TaLaTe [No. 129], at 4 GPa by PBE => volume 27.6 Å³/atom
alpha-cristobalite SiO2 [P41212] by PBE => volume 15.4 Å³/atom [experiment: volume = 14.36 Å³/atom (301 K, diffraction)]
Al3Ga2YN6 [No. 156], +3% biaxial strain in the (11-20) plane by PET-OMAD-S (machine-learned potential) => volume 12.4 Å³/atom
Al6Ni2PtRh3 [No. 99], -1.5% biaxial strain in the (001) plane by r²SCAN+rVV10 => volume 12.8 Å³/atom
MoCrMg2O8 [No. 38], -0.75% uniaxial strain along [100] by PET-OMat-S (machine-learned potential) => volume 13.1 Å³/atom
InPO4 [No. 62] by LDA => volume 12.1 Å³/atom [experiment: InPO4 (Cmcm): volume = 11.75 Å³/atom (diffraction)]
Ta2NbPO2 [Pm] by PBEsol => volume 13.3 Å³/atom
SnSi2 [No. 119], +1.6% biaxial strain in the (110) plane by r2SCAN => volume 25.1 Å³/atom
CsGeI2Br [No. 123] by r2SCAN => volume 39.7 Å³/atom
Cr2As [No. 129], +2% biaxial strain in the (001) plane by LDA => volume 12.7 Å³/atom [experiment: unstrained Cr2As (P4/nmm): volume = 13.64 Å³/atom (diffraction)]
Ni2Pt2Fe [No. 44] by PET-OMat-S (machine-learned potential) => volume 13.2 Å³/atom
Al5Lu [No. 191] by PBEsol => volume 18.5 Å³/atom
MoRu4NbC6 [No. 187] by PBEsol => volume 10.0 Å³/atom
B2 AlCo, at 10 GPa by r2SCAN => volume 10.7 Å³/atom
FeSi-type RuSi [No. 198] by PBE => volume 13.3 Å³/atom
Hf3ZrO8 [P-4m2], +2.4% biaxial strain in the (001) plane by RPBE => volume 12.1 Å³/atom